hexagonal molybdenum ditelluride (at 1 GPa) was studied in rev-vdW-DF2, where its mean atomic volume equals 24.7 Å³/atom. In experiments on MoTe2 (P63/mmc) at ambient pressure, the volume is 24.96 Å³/atom (diffraction).